crystal & symmetry & case & functional & result & measured \\
\hline
L12 Cu₃Au & Pm3̄m, #221 & external pressure of 4 GPa & GGA-PBEsol & unit-cell edge length a 3.688 Å; volumetric mass density 12.83 g cm⁻³; average distance from each atom to its closest neighbor 2.608 Å; smallest first-neighbour distance of copper 2.608 Å; longest Cu bond length in the first coordination shell 2.608 Å; volume change -2.188 % & Cu3Au (Pm-3m) at ambient pressure: a = 3.746 Å (polycrystal, X-ray diffraction) \\
Ta2O5 & Cmmm & +2% uniaxial strain along [010] & GGA-PBE & unit-cell edge length a 3.828 Å; b lattice parameter 13.41 Å; c-axis length 3.890 Å; volumetric mass density 7.347 g cm⁻³; average distance from each atom to its closest neighbor 1.953 Å; smallest first-neighbour distance of tantalum 1.929 Å & unstrained Ta2O5 (phase not stated): density = 7.8 g/cm³ \\
CoBr₂ & - & free-standing 2D crystal & GGA-PBEsol & unit-cell edge length a 3.619 Å; average distance from each atom to its closest neighbor 2.528 Å; distance between the outermost atomic planes 2.847 Å; smallest first-neighbour distance of bromine 2.528 Å; longest Br bond length in the first coordination shell 2.528 Å & - \\
tetragonal CoRuSi₂ & P4/mmm, #123 & (001) plane strained biaxially by +3% & GGA-PBEsol & unit-cell edge length a 2.962 Å; c-axis length 5.427 Å; volumetric mass density 7.541 g cm⁻³; average distance from each atom to its closest neighbor 2.473 Å; smallest first-neighbour distance of ruthenium 2.542 Å; longest Ru bond length in the first coordination shell 2.962 Å & - \\
rhombohedral PbSnGe₂ & R3m, #160 & ε_[0001] = -0.5%, uniaxial & GGA-PBE & unit-cell edge length a 4.471 Å; c-axis length 21.77 Å; volumetric mass density 6.227 g cm⁻³; average distance from each atom to its closest neighbor 2.710 Å; smallest first-neighbour distance of lead 2.750 Å; longest Pb bond length in the first coordination shell 2.772 Å & - \\
rhombohedral PbSnNi₃S₂ & R3̄m, #166 & - & GGA-PBE & unit-cell edge length a 5.527 Å; c-axis length 14.01 Å; volumetric mass density 7.609 g cm⁻³; average distance from each atom to its closest neighbor 2.366 Å; smallest first-neighbour distance of lead 2.828 Å; longest Pb bond length in the first coordination shell 2.828 Å & - \\
rhombohedral AgYOTe & R3m, #160 & - & GGA-PBEsol & unit-cell edge length a 3.893 Å; c-axis length 18.38 Å; volumetric mass density 7.029 g cm⁻³; average distance from each atom to its closest neighbor 2.511 Å & - \\
tetragonal PbTiBa₂O₆ & P4/mmm, #123 & - & GGA-PBEsol & unit-cell edge length a 4.149 Å; c-axis length 8.248 Å; volumetric mass density 7.318 g cm⁻³; average distance from each atom to its closest neighbor 2.180 Å; smallest first-neighbour distance of lead 2.074 Å; longest Pb bond length in the first coordination shell 2.212 Å & - \\
hexagonal WSiC₂ & P6₃mc, #186 & (0001) plane strained biaxially by -3% & GGA-PBE & unit-cell edge length a 3.015 Å; c-axis length 11.43 Å; volumetric mass density 8.708 g cm⁻³; average distance from each atom to its closest neighbor 1.912 Å; smallest first-neighbour distance of silicon 1.837 Å; longest Si bond length in the first coordination shell 1.950 Å & - \\
orthorhombic Hf₂LaKO₆ & Amm2, #38 & - & GGA-PBE & unit-cell edge length a 8.299 Å; b lattice parameter 5.811 Å; c-axis length 5.848 Å; volumetric mass density 7.430 g cm⁻³; average distance from each atom to its closest neighbor 2.192 Å & - \\
KI & P63/mmc & at 2 GPa & GGA-PBE & unit-cell edge length a 4.723 Å; c-axis length 8.397 Å; volumetric mass density 3.398 g cm⁻³; average distance from each atom to its closest neighbor 3.441 Å; smallest first-neighbour distance of iodine 3.441 Å; longest I bond length in the first coordination shell 3.441 Å & KI (Fm-3m) at ambient pressure: density = 3.13 g/cm³ (theoretical density) \\
monoclinic ordered Ta₀.₅Nb₀.₅N & P2/m, #10 & external pressure of 3 GPa & DFT-LDA & unit-cell edge length a 5.335 Å; b lattice parameter 3.073 Å; c-axis length 7.523 Å; volumetric mass density 12.19 g cm⁻³; average distance from each atom to its closest neighbor 2.147 Å; smallest first-neighbour distance of niobium 2.175 Å & - \\
monoclinic SnTiTe₄ & P2/m, #10 & external pressure of 4 GPa & r2SCAN+D3(BJ) & unit-cell edge length a 6.077 Å; b lattice parameter 3.791 Å; c-axis length 7.126 Å; volumetric mass density 6.852 g cm⁻³; average distance from each atom to its closest neighbor 2.769 Å; mean distance between the tin site and the 6 closest atoms 2.915 Å & - \\
rhombohedral Co₆Rh₆Mn₅Ho₂ & R3m, #160 & - & GGA-PBE & unit-cell edge length a 8.740 Å; c-axis length 12.10 Å & - \\
orthorhombic Co₃Ir & Cmmm, #65 & (001) plane strained biaxially by +1.5% & GGA-PBEsol & unit-cell edge length a 5.140 Å; b lattice parameter 7.182 Å; c-axis length 2.540 Å; volumetric mass density 13.07 g cm⁻³; average distance from each atom to its closest neighbor 2.540 Å; smallest first-neighbour distance of iridium 2.540 Å & - \\
orthorhombic IrRu₃ & Imm2, #44 & (100) plane strained biaxially by +1.6% & GGA-PBEsol & unit-cell edge length a 2.674 Å; b lattice parameter 8.676 Å; c-axis length 4.753 Å; volumetric mass density 14.92 g cm⁻³; average distance from each atom to its closest neighbor 2.668 Å; smallest first-neighbour distance of ruthenium 2.666 Å & - \\